HfO₂ in Pca2₁, under biaxial strain of +1.5% in the (001) plane
functional: HSE06@PBE
computed smallest direct gap: 6.546 eV
measured: unstrained HfO2 (monoclinic, P21/c): smallest direct gap 5.61 eV (powder, 300 K, diffuse reflectance)

CaCu5-type LaCo₅ in P6/mmm
functional: LDA
density of states within about 0.2 eV of the Fermi level: 1.731 states/eV per atom
spin polarisation near the Fermi level: -68.39 %
largest spin moment on one atom: 1.399 μB
measured: ordered moment 1.76 μB (for Co, 293 K, time-of-flight neutron powder diffraction)

HgBiO2 in P63/mmc, at 1.5 GPa
functional: PBE
change in volume: -2.173 %

SnSi₄C₅ in I-4
functional: GFN1-xTB (tight binding)
volume: 12 Å³/atom

ScGa₂AlO₆ in R3, uniaxial strain ε = -1% along [11-20]
functional: PBE
volume: 10 Å³/atom

MnVSb2 in P-3m1
functional: PET-OMat-S (machine-learned potential)
remark: without LO-TO splitting
highest zone-center phonon: 215 cm-1

WMoO₆ in P2₁
functional: PET-MAD-S 1.6 (machine-learned potential)
remark: doubtful: this method may have relaxed the cell to another structure than the given one
bulk modulus: 69 GPa

Ca₂TiVO₆ in P4/mmm
functional: LDA
volume: 11 Å³/atom